AFQMC on the volume (with the RPA's size correction and r²SCAN's curve) gives MgBe2P2 in No. 164 an AFQMC equilibrium volume of 14.24 Å3/atom and a bulk modulus from auxiliary-field quantum Monte Carlo of 95 GPa.
PBE predicts that rubidium nickel tribromide in No. 194 has a volume per atom of 30.4 Å3/atom. When it is measured, the volume is 28.40 Å³/atom (diffraction).
PBE gives HfOs in Pm-3m (no spin) an E_f of -0.66 eV per atom. Experimentally, HfOs (Pm-3m) has a formation enthalpy of -93.4 kJ/mol.
r²SCAN+U predicts that Cr4B6O15 in No. 4 has a volume per atom of 10.6 Å3/atom.
r²SCAN linear response gives Rb2NiPdF6 in No. 123 a spin-wave bandwidth (linear response) of 367 meV, a paramagnetic Curie temperature θp from linear-response theory of -627 K and a spin-wave velocity vsw from linear-response theory of 66.8 km s⁻¹.
r2SCAN predicts that Zr2Ti3Si4 in No. 14 has an E_f of -0.96 eV per atom.
r2SCAN predicts that NaGeP in No. 198 has a crystal density of 3.26 g/cm^3, an energy above the lowest-energy combination of other phases of 165 meV atom⁻¹ and a cohesive energy Ec of 2.98 eV per atom.
r2SCAN gives Rb4Cu2Sb3Te8 in No. 164 a crystal density of 5.22 g/cm^3, an energy above the lowest-energy combination of other phases of 36 meV atom⁻¹, a cohesive energy Ec of 2.70 eV per atom and a Fermi-level density of states of 0.23 per eV per atom.